Computed values

Na2CoIrS4 [R-3m]; HSE06; calculated band gap E_g 1.6 eV
strontium tin oxide [Imma, orthorhombic]; r2SCAN+rVV10; calculated band gap E_g 2.6 eV; vs experiment: SrSnO3 (Pnma): band gap 3.88 eV (powder, optical absorption edge)